DFT results

Formula; Space group; System; Functional; Remark; Magnetic moment [μB per atom]; experiment
Mg5TiSn2; C222, orthorhombic; on the lattice of Mg5TiAl2; SOGGA; -; 0.13; -
Co2Si; Fm-3m, cubic; +2% biaxial strain in the (001) plane; r2SCAN; -; 0.38; -
Na2MnSnS4; I-4, tetragonal; -; r2SCAN+rVV10; doubtful: it relaxed to a cell whose proportions differ from the given one's by over 8%; 0.00; -
CaNi4O8; R-3m; -; r2SCAN+SOC; -; 0.15; -
L12 CrPt3; -; +0.75% biaxial strain in the (001) plane; r2SCAN+SOC; -; 0.76; unstrained CrPt3 (Cu3Au type, Pm-3m): saturation moment per atom = 0.545 μB (0 K, ordered state)
NaGdSe2; R-3m, rhombohedral; -2.4% biaxial strain in the (0001) plane, other dimensions held; mTASK; -; 1.75; -
CrSiTe3; R-3; -; r2SCAN; -; 0.60; saturation moment per atom = 0.572 μB (single crystal, 2 K, SQUID magnetometry)
ZrCo2Zn; I4/mmm, tetragonal; on the lattice of VCo2Zn; TM; -; 0.00; -
ordered CuSn0.5Si0.5O3; Pmm2, orthorhombic; +0.75% shear strain between [100] and [010]; SCAN; not the ground state; 0.20; -
NiZrF6; R-3, rhombohedral; -; EV93; -; 0.25; -
CsCl-type CoFe; -; -; HSE06; -; 2.50; saturation moment per atom = 2.35 μB (CsCl type (B2), atomically ordered)
Cu3Au-type VPt3; -; +2% uniaxial strain along [111]; r2SCAN; doubtful; 0.33; unstrained VPt3 (Cu3Au type, Pm-3m): saturation moment per atom = 0.0253 μB (atomically ordered)